Computed values

Compound; Space group; Case; Method; Remark; Result; experiment
Pb₂Ge; Fm3̄m; -; PET-MAD-S 1.6 (machine-learned potential); -; formation energy 0.25 eV/atom; -
Th₂Ge; I4/mcm; -; r2SCAN+SOC; -; DOS near EF (about ±0.2 eV) 0.642 states/eV per atom; -
Bi2Sb2Se3Te3; Cm; at 1.5 GPa; PBE+D3(BJ); -; atomic volume 28.9 A^3/atom; -
Pt2Zn3; P63/mmc; -; SevenNet-0 (machine-learned potential); -; atomic volume 17.6 A^3/atom; -
Nb₆PbSn; Pm3̄; -; WC; doubtful: it includes the strain energy of another functional's geometry; formation energy -0.08 eV/atom; -
AlB2-type YB2; P6/mmm; +2.4% biaxial strain in the (0001) plane, other dimensions held; PET-OMat-S (machine-learned potential); without LO-TO splitting; ω_max(Γ) 552 cm^-1; -
Ga₄Te₂SeS; P3m1; ε_biax = +2.4% in the (0001) plane, all other strains zero; PET-MAD-S 1.6+D3(BJ) (machine-learned potential); -; lowest ω_opt(Γ) (< 0 if imaginary) 19.11 cm^-1; -
PdH; Fm-3m; +0.8% biaxial strain in the (001) plane; DFT-PBEsol; -; atomic volume 8.5 A^3/atom; unstrained PdH (Fm-3m): volume = 8.52 Å³/atom (diffraction)
Sr₂Hf₂SiCl₅; Immm; (010) in-plane biaxial strain of +0.5%; MACE-MPA-0 (machine-learned potential); -; atomic volume 24.6 A^3/atom; -
SnSSe; -; sheet; hybrid DFT (HSE06); doubtful; conduction band minimum below the vacuum level 5.24 eV; -
NaCuAs; P63/mmc; -; DFT (r2SCAN); -; "elastic constant C33 40.23 GPa; elastic constant C44 14.22 GPa; isotropic Poisson ratio (VRH) 0.296; polycrystalline longitudinal elastic wave velocity vl 4.114 km/s; transverse acoustic velocity vT in polycrystalline form 2.213 km/s; Debye temperature ΘD from the average sound velocity 268.9 K"; -
Pb₃CdS₄; R3̄m; ε_biax = +3% in the (0001) plane, all other strains zero; DFT-PBE; -; electron band mass 0.19 m_0; -
cubic perovskite cesium calcium chloride; Pm3̄m; (110) in-plane biaxial strain of -1.5%; DFT (LDA); -; lowest ω_opt(Γ) (< 0 if imaginary) 45.68 cm^-1; -
Na2Si2O5; Ccc2; -; MACE-MPA-0 (machine-learned potential); -; atomic volume 14.2 A^3/atom; Na2Si2O5 (P21/c): volume = 12.80 Å³/atom (diffraction)
TiW₅N₆; C2/m; -; MS2; -; calculated band gap Eg 0.00 eV; -
Ba₂Eu₃Ge₇; P6̄2m; -; PBE+U; -; "a-axis lattice constant 9.549 Å; unit cell dimension c 4.327 Å"; -
In₃Ga₃S₂Se₄; Cm; under uniaxial strain of -3% in the [100] direction; r2SCAN+D3(BJ); -; "longest center-to-vertex distance in the Se coordination polyhedron 2.630 Å; strain averaged over the two transverse directions 0.415 %"; -
ZrSSe; -; free-standing 2D crystal; DFT (r2SCAN); doubtful; valence band maximum below the vacuum level 6.20 eV; -
OsFeSb₃As; Pm; under uniaxial strain of +3% in the [010] direction; DFT-PBEsol; -; "longest center-to-vertex distance in the As coordination polyhedron 2.778 Å; strain averaged over the two transverse directions -0.561 %"; -
beryllium oxide; Fm3̄m; -; DFT-PBEsol; -; atomic volume 5.9 A^3/atom; BeO (P63mc): volume = 6.90 Å³/atom (diffraction)
HfSiC₂; P6₃mc; -; DFT-PBEsol; -; lowest ω_opt(Γ) (< 0 if imaginary) 45.76 cm^-1; -
H₂TeO₃; P1; -; DFT (r2SCAN); -; calculated band gap Eg 4.00 eV; -
Ba₂SiN₂Cl₂; C2/m; -; DFT-PBE; doubtful; direction-averaged hole mass mh (harmonic mean) 2.399 m_0; -
MgCoO₂; Cm; (100) in-plane biaxial strain of -1%; DFT-PBE; -; "longest center-to-vertex distance in the Co coordination polyhedron 2.001 Å; lattice strain perpendicular to the (100) planes 1.069 %"; -
PdFe2Co; P3m1; -; DFT-PBE; doubtful: it includes the strain energy of another functional's geometry; formation energy 0.12 eV/atom; -
CuRu₃Al₂; P3̄m1; -; DFT-PBE; -; "density 8.704 g cm⁻³; average nearest-neighbour interatomic distance 2.573 Å; a-axis lattice constant 4.236 Å; unit cell dimension c 5.166 Å; ⟨d⟩ from the Cu site to its 8 NNs 2.584 Å"; -
CdAs; Fm3̄m; -; DFT-PBE; -; formation energy 0.12 eV/atom; -
half-Heusler TiCoSb; F-43m; at 6 GPa; LDA+U+SOC; without LO-TO splitting; ω_max(Γ) 284 cm^-1; TiCoSb (half-Heusler, F-43m) at ambient pressure: highest zone-centre phonon = 264 cm⁻¹ (300 K, Raman spectroscopy)
GeSiO₄; Fmmm; -; DFT-PBEsol; -; electron band mass 0.51 m_0; -
Co2PtSi6; P-3m1; on the lattice of Co2NiSi6; DFT-PBEsol; -; "average nearest-neighbour interatomic distance 2.229 Å; ⟨d⟩ from the Pt site to its 8 NNs 2.411 Å"; -
InAl₅N₆; Cm; (100) in-plane biaxial strain of -1.2%; DFT-PBEsol; -; atomic volume 11.1 A^3/atom; -
zinc germanium nitride; P6̄m2; in the unit cell of ZnSiN₂; PBE+D3(BJ); -; "average nearest-neighbour interatomic distance 1.814 Å; ⟨d⟩ from the Ge site to its 3 NNs 1.814 Å"; -